Computed values

According to PET-OMAD-S (machine-learned potential), ordered Cs₀.₇₅Li₀.₂₅F (Pm-3m, #221) has a Debye temperature (elastic) of 200.7 K.
According to CHGNet 0.3.0 (machine-learned potential), B2 MgY (Pm-3m) (+2.4% uniaxial strain along [110], other dimensions held) (remark: without LO-TO splitting) has a highest phonon wavenumber at q = 0 (without LO–TO splitting) of 163 cm^-1.
According to GGA-PBE, ZnO (at 2 gigapascals) has an average electron effective mass of 0.14 m0. In the lab, ZnO (P63mc) at ambient pressure shows an electron mass of 0.28 m_e (density-of-states).
At the GGA-PBEsol level, D022 TiAl3 (I4/mmm) shows a DOS within ~0.2 eV of E_F of 0.430 states/eV per atom, a mean Fermi speed of 4.643 10⁵ m/s, an orientationally averaged unscreened plasma frequency of 4.265 eV, an in-plane Drude plasma frequency of 4.383 eV, a c-axis Drude plasma frequency of 4.018 eV and a ⟨ρλ⟩ (orientational average) of 14.27 10⁻¹⁶ Ω m².
According to r2SCAN+rVV10, Ba₂N (R-3m, #166) has a DOS within ~0.2 eV of E_F of 0.536 states/eV per atom and a mean Fermi speed of 3.071 10⁵ m/s.
At the GGA-PBEsol level, β′-AuZn ((001)-plane biaxial strain: -0.8%) shows a DOS within ~0.2 eV of E_F of 0.232 states/eV per atom, a mean Fermi speed of 14.78 10⁵ m/s, an orientationally averaged unscreened plasma frequency of 9.464 eV, an in-plane Drude plasma frequency of 9.451 eV, a c-axis Drude plasma frequency of 9.492 eV and a ⟨ρλ⟩ (orientational average) of 8.202 10⁻¹⁶ Ω m².
According to GGA-PBEsol, tetragonal TiH₂ (remark: doubtful) has a phonon contribution to the basal-plane electrical resistivity at 300 K of 24.52 μΩ cm, a phonon-limited resistivity along the c axis at 300 K of 22.58 μΩ cm and an EPC constant λ of 0.252. In the lab, TiH2 (Fm-3m) shows a resistivity of 71 μΩ cm (polycrystal, 298 K, AC impedance at 10 Hz).
According to WC, Na₄ClF₃ (Pm-3m, #221) (remark: doubtful: it includes the strain energy of another functional's geometry) has an energy of mixing ΔE_mix (reference states: NaCl and NaF, both in space group Fm-3m) of 117.1 meV atom⁻¹.
According to PBEsol+D3(BJ), perovskite KMgF3 (Pm-3m) (at 9 GPa) (remark: doubtful) has a directionally averaged hole effective mass (harmonic mean) of 2.186 m0.
According to LDA, Heusler LiNi₂Sn has a mean atomic volume of 12.5 A^3/atom. When it is measured, the volume is 13.25 Å³/atom (diffraction).
At the MACE-MPA-0 (machine-learned potential) level, TiAl₂Ru₃ (P4/mmm, #123) shows an elastic tensor component C44 of 107.1 GPa, a Poisson's ratio (Voigt–Reuss–Hill average) of 0.258, a polycrystalline P-wave velocity of 6.696 km s⁻¹, a transverse elastic wave velocity in the polycrystal of 3.822 km s⁻¹ and a Debye temperature (elastic) of 525.6 K.
According to GGA-PBEsol, Au ((001)-plane biaxial strain: +2%) has a room-temperature resistivity of 2.4 μΩ cm. In experiments on unstrained Au (Fm-3m), the resistivity is 2.21 μΩ cm (at 293 K).
At the AM05 level, 2H-CuScO₂ shows a mean atomic volume of 12.6 A^3/atom. Measurements on it find a volume of 12.79 Å³/atom (250 K, diffraction).
According to AM05, AuCu3-type LaPd₃ ((001)-plane biaxial strain: -3.6%) has a lowest zone-center optical phonon frequency (negative if imaginary) of 96.42 cm^-1.
According to optB88-vdW, rock-salt SnAs (Fm-3m) (at 4.5 GPa) has a mean atomic volume of 23.8 A^3/atom.
At the GGA-PBEsol level, wurtzite Si₀.₅Ge₀.₅ (P6₃mc, #186) shows a polycrystalline shear modulus in the Voigt-Reuss-Hill approximation of 57.37 GPa, an isotropic Young's modulus in the Voigt–Reuss–Hill (VRH) scheme of 139.4 GPa, an elastic tensor component C11 of 168.0 GPa, an elastic tensor component C12 of 45.55 GPa and an elastic tensor component C13 of 28.77 GPa.
According to GGA-PBEsol, ordered Ga₀.₅Al₀.₅N (R3m, #160) has an elastic tensor component C33 of 412.5 GPa, an elastic tensor component C44 of 95.03 GPa, a Poisson's ratio (Voigt–Reuss–Hill average) of 0.261, an estimated Vickers hardness (empirical correlation) of 16.79 GPa, a polycrystalline P-wave velocity of 8.523 km s⁻¹ and a transverse elastic wave velocity in the polycrystal of 4.849 km s⁻¹.
At the PET-MAD-S 1.6 (machine-learned potential) level, A15 Ta₃Sb shows a mean atomic volume of 18.3 A^3/atom. Measurements on Ta3Sb (Pm-3n) find a volume of 18.24 Å³/atom (diffraction).
According to revPBE, rutile-type SiO₂ has a ΔE_f of -2.37 eV/atom. In the lab, it shows a formation enthalpy of -874.4 kJ/mol (stishovite, 298 K).
At the GGA-PBEsol level, ZnTe shows a polycrystalline shear modulus in the Voigt-Reuss-Hill approximation of 24.45 GPa, an isotropic Young's modulus in the Voigt–Reuss–Hill (VRH) scheme of 63.23 GPa, an elastic tensor component C11 of 72.09 GPa, an elastic tensor component C12 of 40.38 GPa, an elastic tensor component C44 of 32.69 GPa and a highest Gamma-point phonon wavenumber of the calculated cell of 183.9 cm^-1. In the lab, it shows a shear modulus of 23 GPa (polycrystal, 298 K), a Young's modulus of 61 GPa (literature aggregate value), a C11 of 71 GPa (sphalerite, single crystal), a C12 of 40.7 GPa (300 K) and a C44 of 31.2 GPa (300 K).
At the PET-OMAD-S (machine-learned potential) level, SrCd2Ge2 (I4/mmm) shows a ΔE_f of -0.34 eV/atom.
According to r²SCAN, V (Im-3m, #229) (at 3 gigapascals) has a mean atomic volume of 13.3 A^3/atom. In experiments on V (Im-3m) at ambient pressure, the volume is 13.89 Å³/atom (diffraction).
According to LAK, ordered Nb₀.₅Ta₀.₅Mo (Fm-3m, #225) (in the unit cell of NbWMo₂) has a DOS within ~0.2 eV of E_F of 0.613 states/eV per atom and a mean Fermi speed of 7.494 10⁵ m/s.
At the rigid-ion Morse (force field) level, Cu2O (Pn-3m) shows a mean atomic volume of 13.0 A^3/atom. Measurements on Cu2O (Pn-3m) find a volume of 12.97 Å³/atom (diffraction).